Simulation summary

MACE-MPA-0 (machine-learned potential) run on monoclinic Hg₃STe₂ (C2), I_{Te} defect, 1 of 8 replaced finished: substitutional energy = -0.45 eV
HSE06 run on rhombohedral RbBrF₂ (R-3m), (11-20)-oriented surface, film 9.1 angstroms in thickness finished: computed smallest direct gap = 4.749 eV
MS1 run on monoclinic Pd₅Cu₂Sb (C2/m), neutral v_{Sb} defect, 32-atom host supercell (remark: doubtful: the average over energy may be far from the value at the Fermi level itself, and can even change the other way) finished: density of states within about 0.4 eV of the Fermi energy = 0.734 states/eV per atom
r2SCAN+D4+SOC run on Ga6AlP6As (R3m), In substituting for Ga (site 3 of 6), 1 in 18 (remark: doubtful: it includes the strain energy of another functional's geometry) finished: substitutional energy = 0.42 eV
AM05 run on NbGe2 (P6422), W substituting for Nb, 1 in 9 finished: density of states within about 0.4 eV of the Fermi energy = 0.353 states/eV per atom
WC run on orthorhombic Ti₃Ru₃Ni₂Al₂ (Amm2) finished: density of states within about 0.2 eV of the Fermi energy = 0.665 states/eV per atom
PET-OMAD-S (machine-learned potential) run on monoclinic MoWPt₄ (C2/m) finished: average volume per atom = 14.9 Å³/atom
DSH run on KBa2TlI6 (R3) finished: computed largest spacing between adjacent energy levels near the Fermi level = 5.954 eV, computed energy gap between occupied and unoccupied states = 5.954 eV
PBEsol run on tetragonal Pd₉Au₂Zn (P4/mmm), Co_{Pd} defect (site 1 of 4), 1 of 18 replaced finished: density of states within about 0.4 eV of the Fermi energy = 1.062 states/eV per atom, spin polarization around the Fermi energy = -12.88 %, total magnetization of the cell = 3.251 μ_B, max. atomic spin moment ms = 2.024 μ_B
PBEsol run on tetragonal Pd₃Ge (I4/mcm), neutral v_{Ge} defect, 32-atom host supercell finished: density of states within about 0.4 eV of the Fermi energy = 0.593 states/eV per atom
vdW-DF-C09 run on B1 ZnO (remark: doubtful: the differences between the cells may be largely numerical noise or rounding) finished: bulk modulus = 164 GPa; vs expt.: bulk modulus 202.5 GPa (powder, 300 K, high-pressure X-ray diffraction)
HSE06 run on tetragonal Ga₈Sn (I4/mmm), (101)-oriented surface, film 8.0 angstroms in thickness finished: computed bandgap = 0.00 eV
vdW-DF run on triclinic H₄MnPO₅F (P-1) finished: computed largest spacing between adjacent energy levels near the Fermi level = 2.476 eV, computed energy gap between occupied and unoccupied states = 2.476 eV
optB88-vdW run on Ga7As5Sb2 (P1), neutral Sb vacancy (site 2 of 2), 28-atom cell, from the pure elements (remark: doubtful: it includes the strain energy of another functional's geometry) finished: formation energy E_f = 1.80 eV
PBEsol run on Fe3Pt (R-3m), (0001) surface, 3.4 Å film finished: surface energy = 2.39 J/m2
WC run on RbMgCrBr₆, (11-20) film, roughly 10 angstroms thick finished: CBM depth below vacuum = 5.27 eV
PBEsol run on rhombohedral CoPd₂Ni₄ (R3m), Ag_{Pd} defect (next to 3 Co, 3 Ni and 6 Pd), dopant: Ag, 12.5% finished: density of states within about 0.4 eV of the Fermi energy = 1.388 states/eV per atom, spin polarization around the Fermi energy = -63.57 %, total magnetization of the cell = 19.17 μ_B, max. atomic spin moment ms = 1.823 μ_B
PBEsol run on rhombohedral BaCaIrGa (R3m) finished: lowest optical-branch frequency at the BZ center (negative for an imaginary mode) = 60.86 1/cm
optB86b-vdW run on VSn2S6 (R-3), sheet, 1 layer (remark: doubtful) finished: electron work function = 6.30 eV
r2SCAN run on orthorhombic RuNi₃Si₈ (Fmmm), As_{Si} defect, 1 of 16 replaced finished: unit-cell parameter a = 7.738 Å, unit-cell parameter b = 7.731 Å, unit-cell parameter c = 10.92 Å, average nearest-neighbor distance at the 10-coordinate dopant site = 2.630 Å, change in average atomic volume = 1.627 %
PBEsol run on tetragonal Hf₂MoRu (P4/mmm), (110)-oriented surface, film 9.1 angstroms in thickness finished: electron work function = 4.34 eV
r2SCAN run on trigonal TiNb₃C₂As₂ (P3m1) finished: average volume per atom = 14.1 Å³/atom
PBEsol run on Bi2Se3O10 (C2/c) finished: computed largest spacing between adjacent energy levels near the Fermi level = 3.381 eV, computed energy gap between occupied and unoccupied states = 3.381 eV
r2SCAN run on tetragonal Nb₄CrSi₃ (I4/mcm), (101)-oriented surface, film 8.8 angstroms in thickness finished: electron work function = 4.15 eV